Calculated properties

We ran SCAN on bcc indium and found that its near-Fermi-level density of states (DOS, window half-width ≈ 0.2 eV) is 0.439 states/eV per atom and its ⟨v$_F$⟩ is 15.95 10⁵ m/s. When Zr$_5$Al$_2$C$_3$ (space group R-3m, #166) (-2.4% uniaxial strain parallel to [0001]) is calculated with PBEsol, the near-Fermi-level density of states (DOS, window half-width ≈ 0.2 eV) is 0.290 states/eV per atom, the strain energy per atom is 6.935 meV per atom and the uniaxial stress (+ tensile, − compressive) is -5.610 GPa. When Au3Ag2In2Sn2 (space group Imm2) (-0.75% biaxial strain in the (100) plane) is calculated with PBE, the near-Fermi-level density of states (DOS, window half-width ≈ 0.2 eV) is 0.358 states/eV per atom, the strain energy per atom is 0.638 meV per atom and the ⟨σ$_∥$⟩ (tension positive) is -0.594 GPa. When zincblende iron mononitride (space group F-43m, #216) (+1.6% uniaxial strain parallel to [110]) is calculated with r²SCAN, the near-Fermi-level density of states (DOS, window half-width ≈ 0.2 eV) is 0.543 states/eV per atom and the ⟨v$_F$⟩ is 4.105 10⁵ m/s. When NbMoN$_2$ (space group P-3m1, #164) is calculated with TPSS, the near-Fermi-level density of states (DOS, window half-width ≈ 0.2 eV) is 0.387 states/eV per atom. We ran LDA on HfZrNbN$_3$ (space group Imm2, #44) ((100) plane strained biaxially by +0.75%) and found that its near-Fermi-level density of states (DOS, window half-width ≈ 0.2 eV) is 0.341 states/eV per atom. When bcc iron (space group Im-3m, #229) (at 4 GPa) is calculated with RPBE, the near-Fermi-level density of states (DOS, window half-width ≈ 0.2 eV) is 0.967 states/eV per atom, the ⟨v$_F$⟩ is 3.896 10⁵ m/s, the degree of spin polarisation around E$_F$ is 44.37 %, the largest on-site spin moment is 2.225 Bohr magnetons, the polarization-averaged intraband plasma energy is 6.618 eV and the direction-averaged ρλ is 5.517 10⁻¹⁶ Ω m². As measured, Fe (Im-3m) at ambient pressure has a plasma energy of 4.09 eV (Drude fit by eye to infrared optical constants). As measured, Fe (bcc, Im-3m) at ambient pressure has an ordered moment of 2.2 μB (for Fe, 0 K, neutron diffraction). We ran r²SCAN on ScNbS$_4$ (space group P2/m, #10) ((100) plane strained biaxially by +2.25%) and found that its near-Fermi-level density of states (DOS, window half-width ≈ 0.2 eV) is 0.080 states/eV per atom.